First-principles data

crystal; space group; system; functional; remark; mean atomic volume [A^3/atom]; observed
Mg₃SSe₂; Immm, no. 71; -; TPSS; -; 19.7; -
Ta₄SrO₁₁; P6₃22, no. 182; at 8 GPa; GGA-PBEsol; -; 12.5; Ta4SrO11 (P6322) at ambient pressure: volume 13.05 Å³/atom (295 K, diffraction)
Pd₃Al; Pm-3m, no. 221; -; TM; -; 14.4; -
GaInCo₂Ir₂Hf₂; P-4m2, no. 115; P-4m2 order with 100% unlike pairs; GGA-PBEsol; -; 15.2; -
SnHgCu₂S₄; Fmm2, no. 42; -; PET-OMat-S (machine-learned potential); -; 21.9; -
TaNaI₆; C2/m, no. 12; -; rev-vdW-DF2; -; 38.5; -
AlKSe₂; I4/mcm, no. 140; -; PBEsol+D3(BJ); -; 23.6; -
Bi₂In₂Au₅Co; P3m1, no. 156; at 0.5 GPa; PET-OMat-S (machine-learned potential); -; 22.2; -
Pb₃Sn₅Si₂; Imm2, no. 44; -1.5% biaxial strain in the (010) plane; r2SCAN meta-GGA; -; 33.1; -
Ni₄Re; I4/m, no. 87; -; r2SCAN meta-GGA; -; 11.2; -
Pb₅Ge₄Si₇; Pm, no. 6; -; GGA-PBEsol; -; 25.6; -
Pu; Fm-3m; -; MACE-MPA-0 (machine-learned potential); not the ground state; 23.4; Pu (P21/m): volume 20.03 Å³/atom (diffraction)
Cd₃Ir₄Si; I4/mmm, no. 139; -; r2SCAN meta-GGA; -; 15.6; -
Pb₆SiS₈; F-43m, no. 216; -; r2SCAN meta-GGA; -; 34.1; -
NbAlHfN₃; P3m1, no. 156; -; PET-OMat-S (machine-learned potential); -; 10.5; -
AuAg₃Ti₃; Amm2, no. 38; -; MACE-MPA-0 (machine-learned potential); -; 17.2; -
Fe5Co2Ni; R3m; +1.2% biaxial strain in the (0001) plane; r2SCAN meta-GGA; -; 11.7; -
ScLiSe₂; P3m1, no. 156; -; HSE06 hybrid DFT; -; 22.4; -
Mg₂Hg₂SeTe₃; P3m1, no. 156; -; PET-OMat-S (machine-learned potential); -; 34.2; -
Bi₂Ru; Pnnm, no. 58; -; PET-OMat-S (machine-learned potential); -; 24.7; -
C₁₁H₁₂FAtN₄O₃; P1, no. 1; -; HSE06+D3; -; 10.2; -
VSe (vanadium monoselenide); P6₃/mmc, no. 194; +1.2% biaxial strain in the (10-10) plane; GGA-PBEsol; not the ground state; 16.8; unstrained VSe (P63/mmc): volume 16.59 Å³/atom (diffraction)
C₁₆H₄F₁₀N₄; P-1, no. 2; at 1 GPa; rVV10; -; 10.0; C16H4F10N4 (P-1) at ambient pressure: volume 10.82 Å³/atom (100 K, diffraction)
Mo₆Nb₅Ta; Immm, no. 71; +1.5% biaxial strain in the (100) plane; r2SCAN meta-GGA; -; 16.9; -